Calculated properties

Ti3SnC (space group Pm-3m, No. 221) by PBEsol -> formation energy from the elements -0.66 eV/atom
Li2NiMnO4 (space group P2/c, No. 13) by r2SCAN+U -> formation energy from the elements -1.95 eV/atom
LaB3O6 (lanthanum metaborate) (space group C2/c, No. 15) by r2SCAN -> formation energy from the elements -2.98 eV/atom
Li3LuAs2 (space group P-3m1, No. 164) by r2SCAN -> formation energy from the elements -1.11 eV/atom
CdSbS2Br (space group C2/m, No. 12) by r2SCAN+rVV10 -> formation energy from the elements -0.65 eV/atom
LuSBr (space group Pmmn, No. 59) by r2SCAN -> formation energy from the elements -2.24 eV/atom
Cs2AgI (space group Fm-3m) by r2SCAN+rVV10 -> formation energy from the elements -0.81 eV/atom
MgOsB4 (space group Pbam, No. 55) by r2SCAN -> formation energy from the elements -0.19 eV/atom
CaCdSn2O6 (space group R3) by HSE06 -> formation energy from the elements -1.88 eV/atom
Li3Ca2MgAs3 (space group R3m, No. 160) by r2SCAN+rVV10 -> formation energy from the elements -1.11 eV/atom
Mo2CH (space group P4/mmm, No. 123) by PBEsol -> formation energy from the elements -0.12 eV/atom
Cs3HgH4F (space group I4/mcm) by r2SCAN+rVV10 -> formation energy from the elements -0.83 eV/atom
PdTe4Se3 (space group R-3m) by r2SCAN+rVV10 -> formation energy from the elements -0.05 eV/atom
SnS8F2 (space group P1, No. 1) by r2SCAN -> formation energy from the elements -0.58 eV/atom
Pb4AsSe3 (space group R-3m, No. 166) by r2SCAN -> formation energy from the elements -0.47 eV/atom
Pt2Si (space group Fm-3m) by r2SCAN+rVV10 -> formation energy from the elements -0.74 eV/atom [experiment: Pt2Si (I4/mmm): formation enthalpy -190 kJ/mol (298.15 K, calorimetry)]
K2TlAlS4 (space group I-4, No. 82) by r2SCAN -> formation energy from the elements -1.12 eV/atom
RbCuO2 (space group Cmcm, No. 63) by r2SCAN -> formation energy from the elements -1.14 eV/atom
Nb2O5 (diniobium pentoxide) (space group C2, No. 5), no spin by r2SCAN -> formation energy from the elements -2.84 eV/atom [experiment: Nb2O5 (phase not stated): formation enthalpy -1900 kJ/mol (298 K)]
Y3In (space group Pm-3m, No. 221) by r2SCAN -> formation energy from the elements -0.34 eV/atom
SrHgSi (space group P6_3/mmc, No. 194) by r2SCAN -> formation energy from the elements -0.49 eV/atom
Y8C6I9 (space group C2/m, No. 12) by r2SCAN+rVV10 -> formation energy from the elements -1.15 eV/atom
Pt6ZnGa (space group Fm-3m, No. 225) by r2SCAN -> formation energy from the elements -0.42 eV/atom
BeRh2O4 (space group Pnma, No. 62) by r2SCAN -> formation energy from the elements -1.51 eV/atom